Relaxed structures from a DFT study of Au on Ba's site in BaTiO3 (P4mm)

They can include metastable forms and reference structures, such as a clean host or a free molecule. Learned potentials proposed many of the starting structures, and made any amorphous part.

A periodic cell (AuBa25O78Ti26, charge +2, atomic moments summing to 0.9 μB), relaxed in r2SCAN:
130
Lattice="11.9159 3.972 0 0 11.9159 -4.1134 3.972 0 12.3402" pbc="T T T"
O 5.968 13.888 -4
Au 11.763 15.471 -3.812
Ti 2.05 9.928 -2.198
O 11.93 14.071 -2.187
Ti 5.972 9.916 -2.145
Ti 9.927 9.973 -2.126
Ti 9.823 13.909 -2.139
O 5.948 7.928 -1.99
O 1.945 7.955 -2.005
O 3.966 9.918 -2.008
O 7.962 9.902 -1.986
O 11.912 9.922 -1.975
O 2.035 11.923 -2.011
O 5.965 11.89 -2
O 9.964 11.922 -1.992
O 7.96 13.873 -2.002
O 1.932 1.961 0.027
Ba 3.967 3.975 0.008
Ba 7.905 3.964 0.031
Ba 3.955 7.941 -0.016
Ba 11.897 7.944 0.045
Ba 7.884 7.979 0.032
Ba 3.965 11.903 -0.027
Ba 7.924 11.913 0
Ba 11.917 11.914 -0.004
O 1.981 5.948 0.109
O 5.945 5.95 0.13
O 9.808 6.033 0.132
O 1.96 9.93 0.106
O 5.941 9.933 0.132
O 9.922 9.928 0.119
O 9.949 13.897 0.087
Ti 1.884 1.916 1.871
Ti 9.886 5.947 1.945
Ti 1.976 9.905 1.949
Ti 9.93 13.893 1.948
Ti 5.871 1.972 1.952
Ti 1.981 5.923 1.954
Ti 5.943 5.958 1.973
Ti 5.936 9.935 1.978
Ti 9.912 9.918 1.965
O 3.977 1.968 2.065
O 1.976 3.941 2.077
O 5.959 3.948 2.112
O 9.856 3.978 2.132
O 3.964 5.935 2.112
O 7.924 5.96 2.141
O 11.909 5.952 2.094
O 1.986 7.935 2.106
O 5.944 7.934 2.119
O 9.923 7.944 2.131
O 3.962 9.925 2.113
O 7.942 9.927 2.114
O 11.92 9.912 2.095
O 5.952 11.905 2.13
O 9.938 11.915 2.106
O 7.947 13.892 2.115
O 11.918 13.895 2.107
Ba 3.952 3.94 4.069
Ba 7.913 3.969 4.111
Ba 11.903 3.964 4.063
Ba 3.982 7.915 4.074
Ba 7.928 7.944 4.103
Ba 11.905 7.918 4.08
Ba 3.978 11.884 4.092
Ba 7.961 11.899 4.071
Ba 11.927 11.882 4.066
O 1.971 1.961 4.23
O 5.943 1.967 4.234
O 5.937 5.935 4.236
O 9.933 5.946 4.241
O 9.941 9.925 4.228
O 13.899 9.895 4.234
O 9.963 13.904 4.238
O 5.954 9.92 4.255
O 13.901 13.893 4.264
Ti 13.896 5.905 6.043
Ti 5.933 1.982 6.068
Ti 9.919 5.94 6.068
Ti 5.941 5.969 6.071
Ti 13.895 9.834 6.067
Ti 9.923 9.909 6.062
Ti 5.95 9.963 6.104
Ti 13.968 13.74 6.094
Ti 10.054 13.895 6.069
O 3.961 1.97 6.225
O 5.947 3.944 6.237
O 9.943 3.959 6.221
O 13.897 3.966 6.233
O 3.959 5.937 6.24
O 7.945 5.935 6.225
O 5.96 7.911 6.234
O 9.94 7.938 6.225
O 13.896 7.928 6.241
O 3.968 9.885 6.214
O 7.967 9.925 6.222
O 11.927 9.916 6.232
O 6.005 11.907 6.218
O 9.966 11.938 6.224
O 13.893 11.898 6.232
O 11.955 13.971 6.23
O 11.931 5.949 6.252
Ba 3.972 3.966 8.184
Ba 7.938 3.956 8.178
Ba 11.923 3.968 8.175
Ba 3.988 7.933 8.214
Ba 7.945 7.916 8.186
Ba 11.899 7.933 8.19
Ba 7.961 11.882 8.207
Ba 11.898 11.881 8.209
O 6.022 9.896 8.308
O 13.862 13.875 8.324
O 5.874 1.967 8.441
O 5.945 5.925 8.382
O 9.917 5.942 8.359
O 9.94 9.911 8.361
O 13.901 9.91 8.385
O 13.991 5.933 8.507
Ti 5.899 5.936 10.212
Ti 9.831 5.937 10.192
Ti 6.182 1.939 10.266
O 7.974 1.997 10.331
O 7.92 5.925 10.349
Ti 13.706 6.056 10.316
O 5.846 3.897 10.38
O 9.926 3.97 10.35
O 11.892 5.942 10.353
O 13.986 7.903 10.395
O 13.987 3.997 10.462
O 15.261 4.638 10.854

A periodic cell (AuBa11O36Ti12, charge +3), relaxed in r2SCAN with forces of up to 0.19 eV/Å left:
60
Lattice="-3.972 -7.944 -4.1134 3.972 -7.944 4.1134 -7.944 3.972 4.1134" pbc="T T T"
Ti -5.838 -6.04 -2.199
O -1.996 -11.897 -2.055
Ti -2.089 -9.841 -2.009
O -1.955 -7.919 -1.96
O -7.969 -5.895 -1.996
O -3.934 -5.912 -1.987
O -1.962 -3.963 -2.014
O -5.958 -7.885 -1.942
O -3.932 -9.907 -1.838
Ba -3.985 -7.908 0.014
Ba -0.001 -4.057 0.018
Ba -7.998 -3.988 -0.028
Ba -3.958 -3.985 0.005
O -1.959 -13.886 0.107
O -5.976 -9.949 0.099
O -1.963 -9.917 0.08
O -1.969 -5.961 0.143
O -5.946 -5.928 0.118
O -5.951 -1.986 0.082
O -1.602 -1.785 0.095
Ti -6.003 -5.921 1.933
Ti -9.996 -2.052 1.887
Ti -6.008 -2.024 1.912
Ti -2.068 -9.996 1.976
Ti -6.066 -9.845 2.012
Ti -2.015 -6.037 1.97
O -7.97 -5.949 2.028
O -3.872 -1.968 2.018
O -1.942 -11.865 2.101
O -3.983 -9.996 2.088
O 0.067 -9.875 2.132
O -7.915 -9.82 2.086
O -5.946 -7.95 2.098
O -1.982 -7.935 2.12
O 0.096 -6.046 2.121
O -3.948 -5.939 2.117
O -5.947 -3.956 2.088
O -1.918 -3.895 2.072
O -7.903 -1.978 2.067
Ti -1.953 -1.992 2.127
O -5.929 0.013 2.109
Ba -3.977 -7.977 4.034
Ba -3.976 -3.966 4.035
Ba -7.977 -7.951 4.07
Ba 0.11 -7.982 4.085
Ba -7.956 -3.955 4.081
Ba 0.022 -3.994 4.09
Ba -3.988 0.02 4.097
O -5.965 -9.924 4.184
O -5.974 -5.937 4.208
O -1.955 -5.941 4.21
O -6.304 2.189 4.2
O -5.916 -2.037 4.262
Ti -6.074 -6.073 6.014
Ti -1.844 -6.069 6.012
Ti -5.94 -1.907 6.105
O -3.953 -6.084 6.192
O -5.574 -4.031 6.41
O -2.331 -4.029 6.394
Au -3.961 -4.66 7.556

A periodic cell (AuBa11O36Ti12, charge +3), relaxed in r2SCAN with forces of up to 0.17 eV/Å left:
60
Lattice="-3.972 -7.944 -4.1134 3.972 -7.944 4.1134 -7.944 3.972 4.1134" pbc="T T T"
Au -3.991 -7.25 -3.377
O -5.611 -7.896 -2.223
O -2.353 -7.897 -2.231
O -1.989 -3.99 -2.05
O -1.965 -11.894 -2
O -3.98 -5.838 -2.015
Ti -6.109 -5.848 -1.874
Ti -1.864 -5.848 -1.86
O -5.998 -5.984 -0.052
O -1.961 -5.984 -0.051
O -1.633 -14.099 0.017
Ba -3.969 -11.935 0.044
Ba 0.005 -11.837 0.006
Ba 0.033 -7.961 0.037
Ba -8.037 -3.923 0.043
O -1.965 -2.003 -0.025
O -2.017 -9.89 0.073
Ba -3.989 -7.948 0.092
Ba 0.032 -3.978 0.06
Ba -3.98 -3.931 0.081
O -5.946 -1.971 0.089
Ti -5.879 -1.907 1.949
Ti -6.079 -9.929 2.04
Ti -2.012 -9.885 1.999
Ti -9.956 -6.044 2.022
O -3.977 -5.977 2.035
O -7.993 -2.045 2.042
O -3.946 1.927 2.044
O -1.995 -11.927 2.077
O -3.967 -9.941 2.146
O 0.011 -9.937 2.101
O -5.997 -8.035 2.081
O -1.968 -7.943 2.083
O 0.043 -5.956 2.148
O -8.064 -5.865 2.06
O -5.948 -3.989 2.053
O -1.992 -3.97 2.051
Ti -1.891 -2.079 2.141
O -0.008 -2.101 2.102
O -3.935 -1.921 2.069
O -5.991 -0.033 2.088
Ti -1.967 -5.993 2.223
Ti -5.923 -5.879 2.17
Ti 1.988 -9.871 2.271
O -5.967 -5.969 3.993
O -2.008 -5.98 4.046
O -6.33 -10.136 4.084
Ba -3.992 -7.932 4.129
Ba -3.987 -3.994 4.129
O -1.963 -1.981 4.054
Ba -4.003 -0.009 4.135
O -5.989 1.967 4.109
Ba 0.061 -7.922 4.15
O -5.976 -1.994 4.206
O -3.963 -2.001 6.033
O -3.987 -5.994 6.15
O -5.977 -4.001 6.136
O -1.967 -4.033 6.116
Ti -5.929 -2.083 6.062
Ti -2.143 -5.874 6.342

A periodic cell (AuBa11O36Ti12, charge +3), relaxed in r2SCAN with forces of up to 0.14 eV/Å left:
60
Lattice="-3.972 -7.944 -4.1134 3.972 -7.944 4.1134 -7.944 3.972 4.1134" pbc="T T T"
O -4.056 -6.194 -2.249
O -2.02 -3.902 -1.98
O -3.989 -9.916 -1.941
O -6.078 -7.98 -1.797
Ti -6.048 -5.959 -1.791
Ba -0.06 -11.934 -0.033
Ba -3.982 -7.961 0.03
Ba -0.064 -7.932 -0.04
O -5.932 -5.916 0.032
Ba -8.018 -3.95 0.005
Ba -3.977 -3.926 0.001
Ba -0.045 -3.928 -0.02
O -1.995 -9.927 0.123
O -9.891 -6.04 0.149
O -2.062 -5.939 0.051
O -5.959 -1.997 0.071
O -1.772 -1.618 0.079
O -5.968 -10.01 0.164
O -0.693 -14.547 0.581
Ti 1.839 -9.937 1.923
Ti -2.023 -5.864 1.899
Ti -9.814 -2.012 1.901
Ti -5.906 -2.032 1.918
O -1.943 -12.068 2.014
Ti -6.099 -9.896 2.033
Ti -2.086 -9.865 1.963
O 1.888 -7.862 1.967
Ti -10.012 -5.902 1.956
O -2.006 -3.941 2.017
O -3.974 -1.978 2.012
Ti -1.935 -1.851 2.046
O -3.973 -13.859 2.052
O -3.985 -10.018 2.107
O 0.01 -9.928 2.125
O -2.014 -7.977 2.104
O -5.956 -7.929 2.088
O -7.895 -5.965 2.101
Ti -6.012 -5.963 2.12
O -3.973 -5.938 2.097
O -0.033 -5.941 2.107
O -9.89 -3.972 2.091
O -5.97 -3.953 2.085
O -7.965 -1.955 2.066
O -5.99 0.061 2.059
O 1.923 -4.027 2.176
O -6.296 -11.867 2.473
Ba -3.956 -7.93 4.066
Ba 0.002 -7.914 4.053
Ba -3.972 -3.958 4.072
Ba -0.026 -3.941 4.072
O -6.003 -1.924 4.069
O -5.927 -9.806 4.217
O -5.966 -5.961 4.159
Ba -4.024 -0.001 4.158
O -2.02 -5.857 4.305
Ti -6.006 -1.975 5.864
Ti -1.959 -6.032 6.111
O -4.041 -1.898 6.12
O -3.993 -5.857 6.343
Au -4.086 -4.389 7.708

A periodic cell (AuBa11O36Ti12, charge +3), relaxed in HSE06 with forces of up to 0.12 eV/Å left:
60
Lattice="-3.972 -7.944 -4.1134 3.972 -7.944 4.1134 -7.944 3.972 4.1134" pbc="T T T"
O -4.698 -7.036 -2.259
Ti -6.165 -5.803 -2.282
O -1.98 -11.896 -2.005
O -3.973 -9.923 -1.987
O -5.879 -7.84 -2
O -2.059 -4.009 -1.955
O -1.881 -7.913 -1.933
O -7.999 -5.937 -1.946
Ba -7.939 -7.951 0.042
Ba -3.983 -7.98 0.02
O -2.043 -5.964 0.047
Ba -7.943 -3.967 0.007
Ba -4.003 -3.987 -0.012
O -2.229 -13.705 0.066
O -2.021 -2.052 0.084
O -1.99 -9.926 0.188
O -9.867 -5.972 0.169
O -5.948 -5.953 0.168
O -5.913 -1.948 0.152
O -5.993 -9.924 0.293
Ti -2.021 -5.995 1.848
Ti -1.907 -2.053 1.813
Ti -1.982 -9.877 1.946
Ti -6.023 -5.948 1.937
Ti -10.01 -5.83 1.9
Ti -5.839 -1.973 1.923
Ti 1.88 -10.046 2.004
Ti 1.868 -5.801 2.006
Ti -9.644 -2.03 1.97
O -1.883 -11.946 2.14
O 0.01 -9.911 2.122
Ti -5.869 -9.833 2.064
O -1.966 -7.93 2.099
O -3.897 -5.952 2.089
O -7.872 -5.946 2.148
O -0.025 -5.94 2.051
O -5.899 -3.915 2.1
O -1.969 -3.931 2.051
O -7.869 -1.95 2.139
O -3.903 -1.878 2.096
O -5.961 0.031 2.14
O -3.947 -9.95 2.168
O -5.931 -7.937 2.173
O -5.992 -11.894 2.345
O 2.001 -7.942 2.316
O -7.952 -9.944 2.374
Ba -3.938 -3.948 3.824
Ba -7.953 -7.933 4.071
Ba -3.93 -7.879 4.087
Ba 0.024 -7.917 4.06
Ba -7.856 -3.982 4.112
Ba -0.102 -3.881 4.051
Ba -7.899 0.029 4.105
O -5.868 -9.853 4.332
O -5.91 -5.94 4.336
O -2.003 -5.909 4.343
O -5.894 -1.988 4.321
Ti -1.946 -6.039 6.117
O -3.972 -5.933 6.42
Au -3.993 -3.963 6.763

A periodic cell (AuBa11O36Ti12, charge +2, net moment 1 μB), relaxed in HSE06 with forces of up to 0.24 eV/Å left:
60
Lattice="-3.972 -7.944 -4.1134 3.972 -7.944 4.1134 -7.944 3.972 4.1134" pbc="T T T"
Ti -6.011 -5.943 -2.256
O -3.933 -9.737 -2.227
O -5.969 -7.87 -2.086
O -3.92 -5.914 -2.058
O -1.936 -11.891 -1.99
O -7.901 -5.905 -2.004
Ba -3.98 -7.914 -0.13
Ba -4.006 -3.977 -0.064
Ba -7.886 -3.949 -0.066
Ba -4.003 -11.842 -0.038
O -2.101 -13.736 0.091
O -1.966 -9.876 0.103
O -9.828 -5.954 0.085
O -2.005 -5.933 0.138
O -2.07 -2.043 0.065
O -5.936 -1.947 0.112
O -5.984 -9.905 0.186
O -5.933 -5.958 0.154
Au -0.197 -0.392 0.292
Ti -10.023 -2.063 1.812
Ti -1.85 -9.907 1.892
Ti -2.072 -5.99 1.912
Ti -9.839 -5.881 1.864
Ti -5.966 -5.883 1.942
Ti -2.104 -2.035 1.887
Ti -6.016 -1.892 1.904
Ti -5.683 -9.881 1.993
Ti 1.779 -5.814 2.045
O -5.893 -11.879 2.087
O -1.933 -11.826 2.096
O -3.919 -9.864 2.073
O 0.044 -9.843 2.062
O -6.051 -8.029 2.146
O -1.96 -7.889 2.102
O -3.964 -5.965 2.113
O -7.939 -5.934 2.096
O -0.013 -5.92 2.1
O -5.939 -4.006 2.107
O -9.839 -3.934 2.09
O -1.951 -3.902 2.11
O -7.892 -1.969 2.075
O -3.931 -1.98 2.097
O -5.924 -0.024 2.114
O 2.059 -7.87 2.229
Ba -7.923 -3.922 4.031
Ba -7.947 0.021 4.036
Ba -3.933 0.031 4.023
O -5.955 -9.924 4.134
Ba -7.935 -7.915 4.092
Ba -3.929 -7.891 4.084
Ba -0.038 -7.907 4.119
Ba -3.973 -3.955 4.091
O -5.941 -5.94 4.267
O -1.976 -5.916 4.286
O -5.858 -1.972 4.389
Ti -5.902 -6.105 6.065
Ti -2.018 -5.807 6.086
O -5.944 -7.934 6.166
O -3.966 -5.966 6.232
O -4.649 -3.28 6.741

A periodic cell (AuBa11O36Ti12, charge +1), relaxed in HSE06:
60
Lattice="-3.972 -7.944 -4.1134 3.972 -7.944 4.1134 -7.944 3.972 4.1134" pbc="T T T"
Ti -5.875 -6.043 -2.218
O -1.983 -11.933 -1.973
O -3.961 -9.952 -1.985
O -5.98 -7.936 -1.983
O -1.94 -7.946 -1.988
O -7.961 -5.959 -1.971
O -3.964 -5.926 -1.99
O -1.978 -3.946 -1.994
Ba -3.974 -7.944 -0.071
Ba -0.033 -11.931 -0.015
Ba -7.949 -3.987 -0.015
Ba -4.004 -3.996 -0.037
Ba -0.029 -3.966 -0.023
O -1.985 -5.978 0.123
O -5.968 -1.966 0.139
O -2.043 -2.038 0.107
O -2.052 -13.841 0.154
O -5.972 -9.941 0.246
O -2.001 -9.917 0.164
O -9.873 -6.026 0.151
O -5.966 -5.984 0.155
Ti -1.966 -1.955 1.848
Ti -1.995 -9.969 1.947
Ti -6.045 -5.952 1.935
Ti -2.039 -6 1.906
Ti -10.029 -5.891 1.892
Ti -9.971 -2.066 1.895
Ti -6.003 -1.999 1.92
Ti 1.889 -10.041 1.98
Ti -5.859 -9.822 2.021
Ti 1.868 -5.846 1.992
O -1.983 -11.869 2.131
O -3.978 -9.921 2.143
O 0.014 -9.912 2.114
O -1.975 -7.923 2.131
O -7.902 -5.964 2.134
O -3.94 -5.971 2.093
O 0.02 -5.97 2.124
O -5.957 -3.969 2.087
O -1.961 -3.968 2.089
O -7.912 -1.984 2.127
O -3.963 -1.965 2.091
O -5.967 0.01 2.135
O -5.959 -7.95 2.153
O -5.975 -11.913 2.322
O -7.935 -9.951 2.317
O 2.018 -7.941 2.304
Ba -3.952 -3.954 3.775
Ba 0.017 -7.951 4.09
Ba -3.948 -7.899 4.106
Ba -7.939 -3.974 4.083
Ba -0.04 -3.959 4.092
Ba -3.966 -0.045 4.093
O -5.885 -9.867 4.265
O -5.927 -5.927 4.301
O -1.998 -5.927 4.334
O -5.93 -2.01 4.314
Ti -1.86 -6.057 6.121
O -3.975 -5.932 6.415
Au -3.971 -3.971 6.719

A periodic cell (AuBa11O36Ti12, net moment 1 μB), relaxed in HSE06 with forces of up to 0.15 eV/Å left:
60
Lattice="-3.972 -7.944 -4.1134 3.972 -7.944 4.1134 -7.944 3.972 4.1134" pbc="T T T"
Ti -5.891 -6.035 -2.225
O -1.994 -11.92 -1.994
O -3.96 -9.947 -1.983
O -5.976 -7.937 -1.976
O -1.947 -7.943 -1.981
O -7.948 -5.976 -1.99
O -3.965 -5.935 -1.989
O -1.998 -3.964 -2.006
Ba -3.972 -7.94 -0.059
Ba -7.954 -3.985 -0.038
Ba -3.996 -3.989 -0.034
O -2.026 -13.86 0.134
O -9.892 -5.996 0.131
O -1.989 -5.964 0.139
O -5.955 -1.983 0.144
O -2.029 -2.032 0.117
O -5.945 -9.918 0.195
O -1.994 -9.921 0.152
O -5.954 -5.97 0.159
Ti -1.997 -9.963 1.94
Ti -6.028 -5.955 1.947
Ti -2.034 -5.976 1.929
Ti -10.03 -5.896 1.887
Ti -9.981 -2.052 1.886
Ti -5.99 -2 1.936
Ti -1.979 -1.962 1.873
Ti -5.901 -9.863 1.98
O -1.99 -11.894 2.119
O -3.964 -9.909 2.133
O 0.007 -9.94 2.11
O -5.932 -7.943 2.139
O -1.966 -7.931 2.128
O -7.91 -5.96 2.119
O -3.939 -5.955 2.121
O 0.022 -5.946 2.117
O -5.945 -3.967 2.119
O -1.972 -3.963 2.116
O -7.92 -1.984 2.114
O -3.954 -1.983 2.113
O -5.943 0.003 2.124
O -5.895 -11.911 2.196
O -7.928 -9.874 2.185
O 1.945 -7.944 2.184
Ba -3.961 -3.957 3.923
Ba -7.971 -7.964 4.07
Ba 0.031 -7.956 4.069
Ba -3.954 -7.923 4.094
Ba -7.948 -3.97 4.086
Ba -0.022 -3.962 4.086
Ba -7.972 0.016 4.069
Ba -3.971 -0.022 4.087
O -5.911 -9.893 4.246
O -5.954 -5.954 4.268
O -1.974 -5.951 4.287
O -5.953 -1.986 4.272
Ti -6.025 -6.042 6.066
Ti -1.892 -6.027 6.082
Ti -6.047 -1.903 6.072
O -3.971 -6.014 6.292
Au -3.973 -3.976 7.036

A periodic cell (AuBa11O36Ti12, charge -1), relaxed in HSE06 with forces of up to 0.16 eV/Å left:
60
Lattice="-3.972 -7.944 -4.1134 3.972 -7.944 4.1134 -7.944 3.972 4.1134" pbc="T T T"
Ti -5.974 -6.004 -2.186
O -1.976 -11.904 -1.989
O -3.95 -9.952 -1.951
O -5.965 -7.937 -1.951
O -7.896 -5.954 -1.982
O -3.944 -5.928 -1.951
O -1.972 -3.963 -1.989
O -1.948 -7.937 -1.947
Ba -3.989 -7.949 -0.018
Ba -7.974 -3.983 -0.032
Ba -3.984 -3.973 -0.01
O -1.996 -13.881 0.143
O -9.915 -5.968 0.139
O -1.989 -2 0.14
O -5.94 -9.916 0.181
O -1.981 -9.923 0.171
O -5.945 -5.959 0.175
O -1.979 -5.96 0.168
O -5.943 -1.985 0.158
Ti -10.014 -5.93 1.923
Ti -10.021 -2.038 1.925
Ti -1.994 -1.957 1.924
Ti -6.016 -9.956 1.981
Ti -2.03 -9.947 1.968
Ti -6.008 -5.972 1.969
Ti -2.022 -5.958 1.964
Ti -6.003 -1.995 1.96
O -5.914 -11.908 2.095
O -1.96 -11.901 2.135
O -7.916 -9.895 2.088
O -3.934 -9.926 2.147
O 0.044 -9.923 2.136
O -1.962 -7.936 2.145
O 1.995 -7.932 2.111
O -3.936 -5.955 2.143
O 0.037 -5.96 2.133
O -7.913 -5.948 2.125
O -5.933 -3.961 2.143
O -1.96 -3.97 2.133
O -7.898 -1.986 2.119
O -3.926 -1.982 2.128
O -5.934 0.009 2.142
O -5.939 -7.931 2.154
Ba -7.971 -7.958 4.079
Ba -3.982 -7.944 4.098
Ba 0.008 -7.944 4.09
Ba -7.957 -3.973 4.092
Ba -3.977 -3.966 4.095
Ba -0.012 -3.975 4.092
Ba -7.966 0.01 4.077
Ba -3.985 -0.006 4.093
O -5.947 -9.919 4.256
O -5.958 -5.954 4.272
O -1.967 -5.96 4.276
O -5.957 -1.983 4.27
Ti -5.994 -5.97 6.08
Ti -2.036 -5.957 6.084
Ti -5.987 -1.997 6.08
O -3.932 -5.984 6.2
Au -4 -3.984 7.929

A periodic cell (AuBa11O36Ti12, charge +3), relaxed in DD-RSH-CAM:
60
Lattice="-3.972 -7.944 -4.1134 3.972 -7.944 4.1134 -7.944 3.972 4.1134" pbc="T T T"
Ti -6.189 -5.803 -2.291
O -4.736 -7.028 -2.244
O -1.987 -11.894 -2.002
O -3.975 -9.916 -2
O -5.902 -7.843 -2.013
O -2.048 -4.016 -1.956
O -1.881 -7.913 -1.946
O -8.009 -5.932 -1.946
Ba -7.931 -7.958 0.04
Ba -3.998 -7.982 0.013
O -2.03 -5.968 0.038
Ba -7.941 -3.972 0.002
Ba -4.006 -3.993 -0.013
O -2.023 -2.051 0.076
O -1.997 -9.922 0.195
O -9.863 -5.976 0.177
O -5.955 -5.955 0.185
O -5.908 -1.951 0.157
O -5.993 -9.925 0.33
Ti -2.014 -6.002 1.83
Ti -1.907 -2.058 1.796
Ti -1.983 -9.879 1.945
Ti -6.023 -5.95 1.942
Ti -10.011 -5.829 1.898
Ti -5.833 -1.972 1.918
Ti 1.88 -10.052 2.019
O -0.031 -5.936 2.047
Ti 1.865 -5.798 2.02
O -1.963 -3.926 2.038
Ti -9.622 -2.029 1.973
O -1.894 -11.955 2.132
O 0.007 -9.922 2.119
Ti -5.864 -9.83 2.088
O -1.963 -7.93 2.085
O -3.881 -5.952 2.082
O -5.895 -3.914 2.1
O -7.851 -1.955 2.138
O -3.894 -1.883 2.085
O -5.952 0.028 2.139
O -3.942 -9.943 2.172
O -5.93 -7.93 2.184
O -7.868 -5.944 2.15
O -5.997 -11.89 2.346
O 2.001 -7.947 2.31
O -7.954 -9.943 2.38
Ba -3.933 -3.948 3.816
Ba 0.009 -7.918 4.044
Ba -0.109 -3.872 4.044
Ba -7.956 -7.922 4.066
Ba -3.924 -7.87 4.083
Ba -7.849 -3.984 4.105
Ba -7.89 0.03 4.095
O 1.732 -5.768 4.177
O -5.854 -9.852 4.341
O -5.89 -1.985 4.348
O -5.908 -5.941 4.358
O -2.004 -5.903 4.367
Ti -1.951 -6.037 6.129
O -3.972 -5.927 6.417
Au -3.992 -3.958 6.748

A periodic cell (AuBa11O36Ti12, charge +2, net moment 1 μB), relaxed in DD-RSH-CAM with forces of up to 0.18 eV/Å left:
60
Lattice="-3.972 -7.944 -4.1134 3.972 -7.944 4.1134 -7.944 3.972 4.1134" pbc="T T T"
Ti -6.015 -5.94 -2.263
O -3.934 -9.732 -2.24
O -5.954 -7.866 -2.106
O -3.91 -5.921 -2.082
O -1.945 -11.881 -1.99
O -7.889 -5.914 -1.999
Ba -3.98 -7.915 -0.131
Ba -7.879 -3.952 -0.061
Ba -4 -3.987 -0.079
O -2.107 -13.73 0.094
O -1.964 -9.87 0.113
O -9.83 -5.957 0.087
O -2.004 -5.938 0.147
O -5.929 -1.956 0.121
O -2.066 -2.042 0.06
O -5.989 -9.904 0.21
O -5.925 -5.967 0.171
Au -0.205 -0.383 0.275
Ti -10.015 -2.067 1.805
Ti -1.85 -9.911 1.895
Ti -2.068 -5.995 1.908
Ti -9.836 -5.881 1.857
Ti -5.952 -5.884 1.949
Ti -2.105 -2.045 1.867
Ti -6.016 -1.9 1.899
Ti -5.68 -9.879 2.009
O -5.895 -11.888 2.095
O -1.933 -11.832 2.089
O -3.907 -9.87 2.078
O 0.043 -9.852 2.06
O -1.96 -7.885 2.101
O -3.958 -5.96 2.114
O -7.937 -5.937 2.091
O -0.027 -5.905 2.109
Ti 1.773 -5.809 2.056
O -5.932 -4.016 2.108
O -9.847 -3.936 2.079
O -1.958 -3.89 2.103
O -7.887 -1.974 2.076
O -3.928 -1.977 2.093
O -5.928 -0.046 2.118
O -6.037 -8.029 2.151
O 2.032 -7.869 2.221
Ba -7.916 -3.92 4.033
Ba -7.947 0.01 4.033
Ba -3.93 0.026 4.019
O -5.947 -9.922 4.138
Ba -7.932 -7.905 4.081
Ba -3.926 -7.885 4.087
Ba -0.047 -7.907 4.115
Ba -3.977 -3.944 4.091
Ba -0.046 -3.891 4.077
O -5.933 -5.934 4.278
O -1.985 -5.91 4.309
O -5.866 -1.967 4.408
Ti -5.909 -6.105 6.068
Ti -2.013 -5.807 6.1
O -5.937 -7.936 6.161
O -3.964 -5.954 6.244
O -4.69 -3.263 6.716

A periodic cell (AuBa11O36Ti12, charge +1), relaxed in DD-RSH-CAM:
60
Lattice="-3.972 -7.944 -4.1134 3.972 -7.944 4.1134 -7.944 3.972 4.1134" pbc="T T T"
Ti -5.879 -6.043 -2.224
O -1.988 -11.933 -1.974
O -3.963 -9.951 -1.995
O -5.977 -7.938 -1.992
O -1.944 -7.947 -1.995
O -7.96 -5.964 -1.968
O -3.965 -5.931 -1.997
O -1.983 -3.946 -1.996
Ba -3.974 -7.946 -0.071
Ba -0.039 -11.928 -0.017
Ba -7.946 -3.99 -0.016
Ba -4.005 -3.999 -0.041
Ba -0.031 -3.971 -0.029
O -1.985 -5.982 0.125
O -5.967 -1.966 0.143
O -2.044 -2.038 0.1
O -2.056 -13.84 0.157
O -2.005 -9.916 0.176
O -9.872 -6.03 0.154
O -5.963 -5.988 0.164
O -5.968 -9.938 0.272
Ti -1.964 -1.953 1.832
Ti -1.998 -9.967 1.949
Ti -6.043 -5.955 1.933
Ti -2.035 -6.002 1.897
Ti -10.03 -5.892 1.888
Ti -9.974 -2.067 1.891
Ti -6.004 -1.997 1.913
Ti 1.886 -10.041 1.986
Ti -5.857 -9.82 2.036
Ti 1.866 -5.845 1.997
O -1.983 -11.868 2.129
O 0.012 -9.915 2.114
O -1.973 -7.919 2.129
O -7.898 -5.963 2.13
O -3.934 -5.968 2.093
O 0.019 -5.967 2.123
O -5.955 -3.968 2.085
O -1.96 -3.966 2.082
O -7.908 -1.986 2.122
O -3.959 -1.966 2.086
O -5.965 0.008 2.136
O -3.977 -9.919 2.151
O -5.957 -7.946 2.159
O -5.98 -11.914 2.322
O -7.935 -9.955 2.316
O 2.022 -7.939 2.299
Ba -3.947 -3.951 3.765
Ba -3.947 -7.892 4.107
Ba 0.014 -7.949 4.087
Ba -7.939 -3.976 4.076
Ba -0.044 -3.955 4.092
Ba -3.961 -0.05 4.092
O -5.885 -9.866 4.269
O -5.929 -5.927 4.316
O -5.931 -2.008 4.331
O -1.995 -5.927 4.355
Ti -1.859 -6.059 6.13
O -3.975 -5.927 6.411
Au -3.971 -3.971 6.707
